Simulation summary

- BTe in R3m, rhombohedral: rev-vdW-DF2 computed minimum direct band gap 2.363 eV
- cubic inverse perovskite Ca3GeO: HSE06 computed minimum direct band gap 0.507 eV [experimental value: Ca3GeO (Imma): band gap = 0.8 eV (powder, diffuse reflectance)]
- PbHg5S2Te4 in P3m1, trigonal, in the CdHg5S2Te4 lattice: HSE06 computed minimum direct band gap 0.301 eV
- Ba3Hf2O7 in I4/mmm, tetragonal: optB86b-vdW computed minimum direct band gap 3.747 eV
- magnesium germanium nitride in I-42d, tetragonal, biaxial ε∥ = -2.4%, (110) plane: AK13 computed minimum direct band gap 3.949 eV [experimental value: MgGeN2 (Pna21): band gap = 4.28 eV (film, optical transmittance)]
- Au2SiS3 in Cc, monoclinic, in the Au2GeS3 lattice: GW (G₀W₀@r2SCAN) computed minimum direct band gap 1.823 eV
- Ge5SSe3Te in R3m, -1% biaxial strain in the (0001) plane: LDA (remark: doubtful: it relaxed to a cell whose proportions differ from the given one's by over 8%) computed minimum direct band gap 0.382 eV
- AlAs in P42/mnm, -2.4% uniaxial strain along [110]: r2SCAN computed minimum direct band gap 1.694 eV [experimental value: unstrained AlAs (zincblende, F-43m): smallest direct gap = 3.03 eV (300 K, excitonic gap, high impurity content, photoluminescence)]
- Pb3TeO4I2 in Amm2, orthorhombic: LDA computed minimum direct band gap 2.105 eV
- Cd8S6TeSe in Pm, on the lattice of Hg8S6TeSe: r2SCAN+D3(BJ)-ATM computed minimum direct band gap 1.339 eV
- Te4Sb3AsCl4 in Cm, monoclinic, -3% equibiaxial strain in (001), other strain components zero: DD-RSH-CAM computed minimum direct band gap 1.181 eV
- vacancy-ordered double perovskite cesium hexaiodotellurate(IV): HSE06 computed minimum direct band gap 2.334 eV
- In5P3As2 in Imm2, orthorhombic: PBEsol (remark: doubtful: the gap is so narrow that the bands may be crossed or inverted) computed minimum direct band gap 0.112 eV [experimental value: In5P3As2 (alloy, F-43m): band gap = 0.93 eV (film, 4 K, photoluminescence)]
- CsLaO2 in R-3m, rhombohedral: vdW-DF2 computed minimum direct band gap 2.667 eV
- GaAl3BP5 in R3m, rhombohedral, biaxial ε∥ = +2%, (0001) plane: PBEsol computed minimum direct band gap 0.770 eV
- TiSiC2 in P63mc, hexagonal, at 10 gigapascals: PBEsol computed minimum direct band gap 0.948 eV
- TlInSeCl6 in I-4, tetragonal, in the TlInSeBr6 lattice: GW (G₀W₀@HSE06) computed minimum direct band gap 4.762 eV
- CuAgSn2N2O2 in Pm, monoclinic: r2SCAN computed minimum direct band gap 0.758 eV
- Ca2HFCl2 in P-4m2: HSE12 computed minimum direct band gap 6.167 eV, mh* (harmonic average over directions) 1.287 m0, polycrystalline shear modulus in the Voigt-Reuss-Hill approximation 24.71 GPa, E_VRH 62.67 GPa, single-crystal elastic constant C11 100.5 GPa, single-crystal elastic constant C12 27.29 GPa
- chalcopyrite silver selenogallate in I-42d, tetragonal, at 6 gigapascals: B3PW91 computed minimum direct band gap 1.890 eV [experimental value: AgGaSe2 (I-42d) at ambient pressure: band gap = 1.7 eV (optical absorption edge)]
- BaTiF6 in R-3m, +2.4% uniaxial strain along [11-20]: GW (G₀W₀@r2SCAN) computed minimum direct band gap 8.684 eV
- HfZrO4 in I-4m2, +1.5% biaxial strain in the (001) plane: GLLB-SC computed minimum direct band gap 7.286 eV
- In2SeBr4 in I4/mmm, tetragonal: LAK computed minimum direct band gap 1.797 eV
- CdZn3Se3Te in Cm, monoclinic: HSE06 computed minimum direct band gap 1.289 eV
- SrTl2O2 in R-3m, rhombohedral, in the CaTl2O2 lattice: r2SCAN+D3(BJ) computed minimum direct band gap 2.085 eV
- CaLa2TiO6 in R-3, rhombohedral: HSE06 computed minimum direct band gap 5.078 eV
- Ag4Pb2S2Te3Se in P1, triclinic: HISS (remark: doubtful) computed minimum direct band gap 0.388 eV
- Sr2MgBi2 in Cmc21, orthorhombic: HISS+SOC computed minimum direct band gap 0.663 eV
- InAl3P3As in Pmm2, orthorhombic, biaxial ε∥ = +0.75%, (001) plane: HISS computed minimum direct band gap 2.498 eV
- Sr4N2BrI in R-3m: HSE06 computed minimum direct band gap 2.953 eV
- Ca6S5Se in C2/m, monoclinic, at 6 gigapascals: r2SCAN computed minimum direct band gap 3.204 eV
- BaSrZrS4 in P21/m, monoclinic: DSH computed minimum direct band gap 4.071 eV